Formula  Symmetry  Case  experiment  Functional  Remark  Atomic volume [A^3/atom]
Mn5Al6  Immm  -  -  DFT-HSE06  doubtful  15.7
Mg₂SiGeP₂As₂  C2, No. 5  ordering with C2 symmetry, 50% of pairs unlike  -  DFT-HSE06  -  22.6
C₇H₁₀N₂O₂  P-1, No. 2  under an applied pressure of 6 GPa  C7H10N2O2 (P-1) at ambient pressure: volume = 9.08 Å³/atom (diffraction)  PET-MAD-S 1.6+D3(BJ) (machine-learned potential)  -  6.7
AuCl3  P21/c  +1% biaxial strain in the (001) plane  unstrained AuCl3 (P21/c): volume = 26.81 Å³/atom (diffraction)  PET-MAD-S 1.6+D3(BJ) (machine-learned potential)  -  25.8
rock-salt lanthanum nitride  Fm-3m, No. 225  under an applied pressure of 6 GPa  LaN (Fm-3m) at ambient pressure: volume = 18.62 Å³/atom (diffraction)  revPBE0  doubtful: the result may have an error that comes from the set-up or the analysis  18.0
CaNi2Sb2O4Se2  I4/mmm  -  -  rev-vdW-DF2  -  16.4
AgCu₈  P-31m, No. 162  +1% uniaxial deformation along [1-100]  -  EAM (force field)  -  12.6
FeGeAl  I4mm  -  -  DFT-r2SCAN  -  13.1
CrAu2  I4/mmm  -  -  PET-OMat-S (machine-learned potential)  -  17.1
Ag₂Cd₂InGa  Pm, No. 6  +2.4% (001) biaxial strain  -  r²SCAN+D3(BJ)-ATM  -  20.1
Ag₂GeS₃  Cmc2₁, No. 36  -  volume = 22.06 Å³/atom (diffraction)  DFT-PBEsol  -  21.6
TlICl6  R-3m  -  -  DFT-r2SCAN  -  33.0
Hf5Cd4Al  P4/mmm  +1.5% biaxial strain in the (001) plane  -  HISS  -  20.7
AuRhGeS₄  Imma, No. 74  -1.5% (100) biaxial strain  -  DFT-PBEsol  -  18.0
TiSi2O6  C222  at 5 GPa  -  DFT-r2SCAN  -  15.0
MgHg₂S₃  Cm, No. 8  Imm2 atomic arrangement  -  r²SCAN+D4  -  24.6